compound	space group	system	experimental value	method	remark	result
RbY2InS4	P-6m2	-	-	r²SCAN	-	lattice parameter a 4.021 Å; unit cell dimension c 15.17 Å; theoretical density 3.959 g cm⁻³; average nearest-neighbor distance ⟨dNN⟩ 2.887 Å; min. Y–1NN distance 2.760 Å; maximum first-shell bond length around yttrium 2.760 Å
ScHfIrRh	F-43m	-	-	r²SCAN	-	lattice parameter a 6.475 Å; theoretical density 12.69 g cm⁻³; average nearest-neighbor distance ⟨dNN⟩ 2.804 Å
YZnNS	R-3m	-	-	HSE06+D3(BJ)	-	calculated minimum vertical band gap 1.929 eV
Cu2HgSiS4	I-42m	-	-	r²SCAN	-	average volume per atom 19.2 Å^3/atom
RuTi	R-3m	-	-	AM05	-	density of states within about 0.4 eV of the Fermi energy 0.282 states/eV per atom
ZrPt2Se5Te	Cm	-	-	rVV10	without LO-TO splitting	ω_max(Γ) 248 cm^-1
Y3CuPbS7	P6_3	-	-	PET-MAD-S 1.6 (machine-learned potential)	-	average volume per atom 21.7 Å^3/atom
ScCu4Au	F-43m	-	-	HSE	-	ΔEf -0.32 eV per atom
SnO	P2_13	-	-	PET-OMat-S (machine-learned potential)	-	mean phonon thermal conductivity κph at a temperature of 300 K 4.441 W/m-K; isotopically pure lattice thermal conductivity κ_pure at 300 K, averaged over x, y and z 4.514 W/m-K
Rh3Ga	Pm-3m	-	-	GGA-PBEsol	without LO-TO splitting	ω_max(Γ) 231 cm^-1
Sc2TaNbO8	P2	-	-	r²SCAN+D3(BJ)	doubtful: it includes the strain energy of another functional's geometry	ΔEf -3.46 eV per atom
CoPt3	Pm-3m	biaxially strained by +3% in the (001) plane, cell otherwise fixed	unstrained Co0.25Pt0.75 (Pm-3m): saturation moment per atom 0.7 μB	DFT-LDA	-	net magnetic moment μ 0.76 μ_B/atom